Computed values

ordered Sn0.5Si0.5O2 in P6_3 was studied in MACE-MPA-0 (machine-learned potential), where its lowest optical phonon at the zone centre (negative if imaginary) equals -66.14 cm⁻¹.
TlInSeTe in Ima2 (-1% biaxial strain in the (010) plane) was studied in DFT-PBE, where its mean electron effective mass equals 0.43 electron masses.
Mg2MoP2F in P-6m2 was studied in DFT-r2SCAN, where its density of states within about 0.2 eV of the Fermi level equals 0.261 states/eV per atom.
Zn4S2SeTe in P3m1 was studied in DFT-PBE, where its formation energy equals -0.64 eV per atom.
Within DFT-PBEsol, Mg4ZrSiO8 in C2/m is found to have a mean distance from the Si site to its 6 nearest neighbours of 1.856 Å.
Within GW (G0W0 from PBEsol), B5AlN6 in R3 is found to have a computed band gap of 6.75 eV.
Mg2SiGeO6 in R3 was studied in DFT-PBE, where its volume equals 9.6 Å³ per atom.
AlPS4 in P-42c (biaxial ε∥ = +2%, (001) plane) was studied in PBE+D3(BJ), where its computed smallest direct gap equals 2.737 eV.
Within mBJ, Mg2ZnO3 in P-3m1 is found to have a computed band gap of 4.80 eV.
Within DFT-PBEsol, STiO4 in Cmmm is found to have a formation energy of -1.65 eV per atom.
Within PBE+U, V7MnO12F4 in Amm2 is found to have a net magnetic moment of 0.58 μB per atom.
Within r2SCAN+rVV10, CaCrCl5 in C2/c (ferromagnetic) is found to have a net magnetic moment of 0.43 μB per atom.
Within optB88-vdW, RuFe2Pt in P4/mmm (biaxial ε∥ = +1%, (001) plane) is found to have a density of states within about 0.4 eV of the Fermi level of 1.045 states/eV per atom and a largest spin moment on one atom of 2.509 μB.
Within DFT-PBEsol, In7Bi in P-6m2 is found to have a volume of 26.2 Å³ per atom.
Mg4GeSiO8 in F-43m was studied in rigid-ion Morse (force field), where its shear modulus (Hill average) equals 89.31 GPa, its Young's modulus (Hill average) equals 228.9 GPa, its elastic constant C11 equals 272.3 GPa, its elastic constant C12 equals 125.4 GPa, its elastic constant C44 equals 101.8 GPa and its Poisson's ratio (Hill average) equals 0.281.
YScInN3 in P3m1 (-3% uniaxial strain along [0001]) was studied in DFT (LDA), where its mean electron effective mass equals 0.49 electron masses.
rhombohedral GeTe (biaxial ε∥ = +1%, (0001) plane) was studied in HSE03, where its computed smallest direct gap equals 0.634 eV.
Within DFT (LDA), a two-dimensional (2D) nanosheet of ordered WS1.5Se0.5 (uniaxial Δa/a0 = -1.5%, with a the shortest lattice vector) is found to have a transverse strain in the plane of 0.287 %.
Within PBE+SOC, theta-TaN in P-6m2 is found to have a density of states within about 0.2 eV of the Fermi level of 0.024 states/eV per atom.
Within DFT-PBEsol, TaNb3As2N2 in Pmm2 is found to have a volume of 13.9 Å³ per atom.
CrTiZrN3 in Imm2 (biaxial ε∥ = +1%, (001) plane) was studied in DFT-PBE, where its longest distance from Cr to its first shell of neighbours equals 2.220 Å and its strain normal to the (001) plane equals -0.719 %.
Within GW (G0W0 from PBE), ordered In0.5Ga0.5S in P-3m1 (biaxial ε∥ = +1.5%, (0001) plane) is found to have a computed smallest direct gap of 1.574 eV.
Within TPSS, Hf3NbSe8 in Pm-3m (at 4.5 GPa) (remark: doubtful: the average over energy may be far from the value at the Fermi level itself, and can even change the other way) is found to have a density of states within about 0.4 eV of the Fermi level of 0.591 states/eV per atom.
Within DFT-r2SCAN, cubic Laves phase CaIr2 is found to have a lowest optical phonon at the zone centre (negative if imaginary) of 59.77 cm⁻¹.
In7AlN7As in Pm was studied in PET-OMat-S (machine-learned potential), where its formation energy equals -0.02 eV per atom.
Within rigid-ion Morse (force field), Sr2ZrSnO6 in P4/mmm is found to have an elastic constant C44 of 79.10 GPa.
SnTiSi2O8 in Pmmm was studied in RPBE, where its formation energy equals -2.03 eV per atom.
Within DFT-PBEsol, Au4In7Sb in Amm2 (+3% axial strain along [010] at fixed cross-section) is found to have an energy relative to the unstrained cell of 6.545 meV/atom and a uniaxial stress, positive in tension of 2.850 GPa.
Within DFT-PBEsol, WMoRu2Co4 in Amm2 ((001)-plane biaxial strain: +3%, cell clamped out of plane) is found to have a density of states within about 0.2 eV of the Fermi level of 0.900 states/eV per atom, an energy relative to the unstrained cell of 46.40 meV/atom and a mean in-plane stress, positive in tension of 19.28 GPa.
LiMnO2 in R3m was studied in DFT-PBE (remark: not the ground state), where its density of states within about 0.2 eV of the Fermi level equals 0.666 states/eV per atom, its mean Fermi velocity equals 1.403 10⁵ m/s, its spin polarisation near the Fermi level equals 89.19 % and its largest spin moment on one atom equals 3.341 μB. As measured, LiMnO2 (Pmmn) has an ordered moment of 3.69 μB (for Mn, at 11 K, by neutron diffraction, on a powder).
cubic LaAlO3 in Pm-3m (+2.25% shear strain between [001] and [110]) was studied in DFT-PBE, where its mean distance to the nearest neighbour equals 2.060 Å, its shortest distance from O to its first shell of neighbours equals 1.906 Å and its longest distance from O to its first shell of neighbours equals 1.906 Å.
rock-salt InN was studied in DFT-r2SCAN, where its volume equals 12.6 Å³ per atom. When InN (P63mc) is measured, the volume is 15.39 Å³/atom (diffraction).